DFT results

At the optB88-vdW level, tetragonal ordered In0.75Ga0.25Te [I422, No. 97] (-2.4% uniaxial strain along [001]) shows an elastic strain energy of 2.953 meV atom⁻¹ and an axial stress under uniaxial loading (tensile positive) of -1.193 GPa.
At the PET-MAD-S 1.6 (machine-learned potential) level, monoclinic NbMo3As4 [Pm, No. 6] (+1% biaxial strain in the (001) plane) shows an average volume per atom of 16.9 Å³/atom.
According to SCAN, rhombohedral PbAl2ZrO6 [R32, No. 155] has a direction-averaged hole mass m_h (harmonic mean) of 1.252 m_0.
At the DFT-PBEsol level, rhombohedral Na3Ag2F5 [R-3m, No. 166] shows an E_f of -1.97 eV atom⁻¹.
According to WC, B1 yttrium monosulfide (at 4.5 GPa) has an average volume per atom of 19.7 Å³/atom. Measurements on YS (Fm-3m) at ambient pressure find a volume of 20.65 Å³/atom (diffraction).
According to DFT-r2SCAN, cubic VAg3 [Pm-3m, No. 221] has a magnetization M of 0.93 μB per atom.
At the PBE+U level, cubic cobalt aluminate [Fd-3m, No. 227] (+3.6% biaxial strain in the (001) plane) shows a magnetization M of 0.00 μB per atom.
According to DFT-PBE, trigonal Ga6PAs3Sb2 [P3m1, No. 156] has an E_f of -0.02 eV atom⁻¹.
According to PW91, LaCrGe3 [P63/mmc] has a N(E) within ~0.2 eV of E_F of 0.339 states/eV per atom, a spin polarisation in the vicinity of the Fermi level of -44.46 % and a maximum local spin moment of 1.748 μ_B. Experimentally, it has an ordered moment of 1.25 μB (hexagonal BaNiO3-type, for Cr).
According to DFT-PBE, rhombohedral Sr2HgB2O6 [R-3m, No. 166] (-3% biaxial strain in the (0001) plane, other dimensions held) (remark: doubtful) has a direction-averaged hole mass m_h (harmonic mean) of 1.236 m_0.
At the PBEsol+D3(BJ) level, zinc-blende magnesium sulfide shows a calculated energy band gap of 3.54 eV.
At the MACE-MPA-0 (machine-learned potential) level, monoclinic PdNi3Si4 [Pm, No. 6] shows a K_0 of 159 GPa.
According to DFT-HSE06, Cd5S4Te [I-4m2] has a calculated energy band gap of 1.44 eV. In experiments on CdS0.8Te0.2 (alloy, wurtzite, P63mc), the optical gap is 2.0 eV (film, direct allowed transition, optical transmission).
At the DFT (LDA) level, monoclinic Sc2InAl3Cd3O12 [Cm, No. 8] shows a calculated energy band gap of 1.80 eV.
According to DFT (LDA), trigonal PbMgSeTe [P3m1, No. 156] (at 4.5 GPa) has an average volume per atom of 29.8 Å³/atom.
At the DFT-r2SCAN level, AlB3N4 [P-6m2] (remark: doubtful) shows a direction-averaged hole mass m_h (harmonic mean) of 1.242 m_0.
At the DFT-PBE level, tetragonal Ni4Nb4Ge7 [I4/mmm, No. 139] shows a magnetization M of 0.00 μB per atom.
According to WC, SiO2 [P6222] has an E_f of -2.78 eV atom⁻¹. In the lab, SiO2 (alpha quartz, P3121) shows a formation enthalpy of -910.7 kJ/mol (single crystal, 298.15 K).
According to DFT-PBE, alpha-chromium (remark: doubtful) has an elastic stiffness coefficient c44 of 100.8 GPa, a Voigt-Reuss-Hill Poisson ratio ν_VRH of 0.291, a polycrystalline longitudinal sound velocity of 7.567 km s⁻¹, a polycrystalline transverse sound velocity of 4.107 km s⁻¹ and an elastic-constant Debye temperature T_D of 604.1 K. Experiment gives it a C44 of 100.8 GPa (bcc, single crystal, 298 K), a Poisson's ratio of 0.21 (293 K), a longitudinal speed of sound of 6.608 km/s (polycrystal, 293 K), a transverse speed of sound of 3999 m/s (bcc, polycrystal) and a Debye temperature of 600 K (calorimetric).
According to DFT-PBE, trigonal Ta2TiC3 [P-3m1, No. 164] (-1.5% biaxial strain in the (11-20) plane) has an average volume per atom of 10.7 Å³/atom.
At the PET-OMat-S (machine-learned potential) level, tetragonal MnFe6Co [P4/mmm, No. 123] (-1.5% biaxial strain in the (001) plane) shows an average volume per atom of 11.2 Å³/atom.
At the DFT-PBEsol level, tetragonal ThSbTe [P4/nmm, No. 129] (+2% biaxial strain in the (100) plane) shows an average volume per atom of 29.4 Å³/atom.
According to rev-vdW-DF2, cubic WCu [Pm-3m, No. 221] has an E_f of 0.62 eV atom⁻¹.
At the DFT-PBEsol level, a 2D sheet of SnHgBi4Te8 (remark: doubtful) shows a conduction band minimum below the vacuum level of 4.98 eV.